| Compound | Symmetry | System | Theory | Remark | Result | experiment |
|---|---|---|---|---|---|---|
| calcium triflate (CaC₂S₂O₆F₆) | R3̄, no. 148 | - | r²SCAN+rVV10 | - | calculated band gap 7.31 eV | - |
| Tb6IrI10 | P-1 | - | HSE | 4f levels left out | calculated band gap 0.46 eV | - |
| SrNdGaO₄ | Cmcm, no. 63 | - | rev-vdW-DF2 | - | volume per atom 13.1 Å^3/atom | - |
| Ho₁₄Si₃As₁₃ | P6̄m2, no. 187 | - | r²SCAN | - | surface energy of the most stable facet and termination 0.63 J/m^2; work function of the most stable termination of the lowest-energy surface 4.85 eV; proportion of silicon on the lowest-energy crystal face as viewed from above 86 % | - |
| ordered Cs₀.₂₅Rb₀.₇₅CdCl₃(011) surface | Pm, no. 6 | - | r²SCAN+rVV10 | - | surface formation energy 0.39 J/m^2 | - |
| Sc2Ti3CN4 | I4/mmm | - | r²SCAN | - | net magnetic moment μ 0.00 Bohr magnetons per atom | - |
| rock-salt ScN | Fm-3m | - | r²SCAN+rVV10 | - | E_form -2.26 eV per atom | formation enthalpy -68 kcal/mol (298 K) |
| ZnSc2Se4 | P63mc | - | r²SCAN+rVV10 | - | net magnetic moment μ 0.00 Bohr magnetons per atom | - |
| C49-titanium disilicide | - | - | r²SCAN | - | formation energy E_f of the most favorable swap defect between two different elements 3.93 eV | - |
| CaAlCrO₄(001) surface | Pnma, no. 62 | - | r²SCAN | - | ionization potential 5.28 eV | - |
| ordered Cd₀.₅Zn₁.₅SbN₃ | P2₁, no. 4 | - | r²SCAN+rVV10 | - | shear modulus of elasticity 61 GPa; E-modulus 160 GPa | - |
| LaSi₂N₃Cl₂ | R32, no. 155 | - | r²SCAN | - | r2SCAN-calculated ε_inf 4.02 | - |
| Ba24Ca24Mg23Si3P46 | Cm | - | LAK | - | net magnetic moment μ 0.00 Bohr magnetons per atom | - |
| KCuHfSe₃(100) surface | P2₁/m, no. 11 | - | r²SCAN | - | surface formation energy 0.26 J/m^2 | - |
| CaLaRu2Ge2 | Pmma | (001) surface | r²SCAN | - | surface formation energy 0.43 J/m^2 | - |
| Sc₅Hf₂Ta₃Os₁₀ | R3̄m, no. 166 | - | r²SCAN | - | bulk modulus B 233 GPa | - |
| tetragonal scheelite bismuth vanadate | I4₁/a, no. 88 | - | r²SCAN | - | shear modulus of elasticity 46 GPa; E-modulus 125 GPa | - |
| kesterite Cu2ZnSnSe4 | I-4 | - | HSE | - | calculated band gap 0.88 eV | band gap 1.0 eV |
| SrZrTeO₆ | P312, no. 149 | - | r²SCAN | - | shear modulus of elasticity 44 GPa; E-modulus 114 GPa | - |
| Ta8Nb4N11 | R-3m | (01-18) surface | r²SCAN | - | surface formation energy 3.05 J/m^2 | - |
| AgP3O8 | P-1 | - | derived from HSE06, and from the study of self-trapping (r²SCAN+rVV10, with the carrier's self-interaction removed), with any spin-orbit correction | - | calculated bandgap with any SOC correction, minus the depth of the hole polaron level 2.25 eV | - |
| ordered Sr₂.₅Ca₀.₅SiO₅(101) surface | P4cc, no. 103 | - | r²SCAN | - | r2SCAN energy change on adsorption of H₂ without dissociation -0.15 eV | - |
| NdCuO₃(111) surface | C2/m, no. 12 | - | r²SCAN | - | surface formation energy 0.78 J/m^2 | - |
| GdAg₇V₈F₄₈ | C2/m, no. 12 | - | r²SCAN | - | crystallographic density Dx 3.79 g/cm³; energy relative to the most stable decomposition products 23 meV atom⁻¹; cohesive energy (E_coh) 4.32 eV per atom | - |
| Ta₄Nb₃Te₁₄ | P3, no. 143 | - | r²SCAN+rVV10 | - | net magnetic moment μ 0.00 Bohr magnetons per atom | - |
| TiV₄O₁₂ | P2₁3, no. 198 | - | r²SCAN+U | - | E_form -2.45 eV per atom | - |
| SeO2 | P212121 | - | r²SCAN+D4 | - | calculated band gap 3.46 eV | - |
| Sr3Sn4Se | I4/mcm | (110) surface | r²SCAN+rVV10 | - | surface formation energy 0.72 J/m^2 | - |
| pyrochlore calcium pyroantimonate(111) surface | - | - | r²SCAN | may be polar | surface formation energy 1.69 J/m^2 | - |
| CuSnI₃ | R3̄, no. 148 | - | HSE06+D3 | - | calculated direct band gap 2.93 eV; calculated fundamental gap including spin–orbit effects 2.48 eV; crystallographic density Dx 5.47 g/cm³; energy relative to the most stable decomposition products 48 meV atom⁻¹ | - |
| WMoO6 | P21 | - | HSE | - | calculated band gap 3.15 eV | - |
| Hf2AsN2 | P-3m1 | (01-14) surface | r²SCAN | - | surface formation energy 1.15 J/m^2 | - |